Calculated properties

1. GeAs [C2/c]: DFT-HSE06 theoretical minimum vertical gap between the valence and conduction bands 1.83 eV, theoretical band gap in the presence of spin-orbit coupling 1.77 eV; vs observed: GeAs (monoclinic layered, C2/m): band gap 0.8 eV (single crystal, 77 K, scanning tunnelling spectroscopy)
2. Cs2Li2SeS [Pmma, No. 51], (110) slab, atoms: as cut: HSE06, as a correction to r2SCAN HSE06 ionisation potential (IP) 4.59 eV, HSE06 electron affinity 1.13 eV